Computed values

hybrid DFT (HSE06) gives AgP3O6 [P2/m] a density of 3.373 g/cm³, a mean distance to the nearest neighbour of 1.726 Å, a lattice constant a of 4.709 Å, a lattice constant b of 4.804 Å, a lattice constant c of 6.528 Å and a mean distance from P to its 6 nearest neighbours of 2.085 Å.
DFT (r2SCAN) gives trigonal Cd3ZnS3Te [P3m1] a lowest optical phonon at the zone centre (negative if imaginary) of 23.50 cm⁻¹.
LDA+U gives cubic Sr3InO [Pm-3m] a bulk modulus of 47 GPa.
DFT (PBEsol) predicts that hexagonal Ti6AlSb2 [P-62m] has an elastic constant C33 of 138.2 GPa, an elastic constant C44 of 68.37 GPa, a Poisson's ratio (Hill average) of 0.304, a longitudinal speed of sound in a polycrystal of 5.769 km/s, a transverse speed of sound in a polycrystal of 3.063 km/s and an elastic Debye temperature of 390.4 K.
HSE06+D3 gives LaSeBr [P4/nmm] a volume of 27.0 Å³/atom.
DFT (r2SCAN) predicts that cubic BaZrO3 [Pm-3m] (-1% uniaxial strain along [001]) has a theoretical smallest direct gap of 3.916 eV. In the lab, unstrained BaZrO3 (cubic perovskite, Pm-3m) shows a smallest direct gap of 4.86 eV (UV-visible transmittance).
PBEsol+D3(BJ) gives rhombohedral CsAuBr6 [R-3] (remark: doubtful) a mean electron effective mass of 1.65 m_e.
DFT (PBEsol) predicts that L12 Ag3In (sheared by +3.38% between the [001] and [110] axes) has a density of states within about 0.2 eV of the Fermi level of 0.295 states/eV per atom, a mean Fermi velocity of 12.14 10⁵ m/s and a shear stress of 0.979 GPa.